1. WC-type ZrTe, +1.2% uniaxial strain parallel to [0001]: r²SCAN+SOC (remark: doubtful) density of electronic states g(E) within roughly 0.2 eV on either side of the Fermi level 0.137 states/eV per atom
2. BaCd in Pm3̄m, No. 221: PBEsol density of electronic states g(E) within roughly 0.2 eV on either side of the Fermi level 0.725 states/eV per atom, mean Fermi speed 6.273 10⁵ m/s, shear modulus (VRH average) 16.01 GPa, VRH Young's modulus 39.38 GPa, stiffness matrix element C11 39.36 GPa, stiffness matrix element C12 16.81 GPa
3. Al3N2Sb in P3m1: PBE density of electronic states g(E) within roughly 0.2 eV on either side of the Fermi level 0.226 states/eV per atom
4. CaF2-type NiSi₂: PBEsol density of electronic states g(E) within roughly 0.2 eV on either side of the Fermi level 0.293 states/eV per atom, mean Fermi speed 6.608 10⁵ m/s, direction-averaged Drude plasma frequency 5.492 eV, directionally averaged resistivity–mean free path product 13.05 10⁻¹⁶ Ω m² [experimental value: plasma energy = 4.6 eV (Drude fit to optical constants)]
5. MAX-phase Ti₂AlN, ε_biax = -1% in the (0001) plane: AM05 density of electronic states g(E) within roughly 0.2 eV on either side of the Fermi level 0.458 states/eV per atom, ΔE vs. the undeformed cell 2.984 meV atom⁻¹, ⟨σ∥⟩ (tension positive) -3.638 GPa
6. VP in P63/mmc, on the lattice of TiP: r2SCAN density of electronic states g(E) within roughly 0.2 eV on either side of the Fermi level 1.119 states/eV per atom
7. WV₂Ru in Fm3̄m, No. 225: PBEsol density of electronic states g(E) within roughly 0.2 eV on either side of the Fermi level 0.550 states/eV per atom, mean Fermi speed 3.112 10⁵ m/s, shear modulus (VRH average) 125.8 GPa, VRH Young's modulus 327.3 GPa, stiffness matrix element C11 495.6 GPa, stiffness matrix element C12 162.7 GPa
8. rutile-type OsO₂, -4.5% equibiaxial strain in (110), other strain components zero: PBEsol density of electronic states g(E) within roughly 0.2 eV on either side of the Fermi level 0.502 states/eV per atom, direction-averaged Drude plasma frequency 3.904 eV, directionally averaged resistivity–mean free path product 11.94 10⁻¹⁶ Ω m², ΔE vs. the undeformed cell 132.5 meV atom⁻¹, ⟨σ∥⟩ (tension positive) -50.28 GPa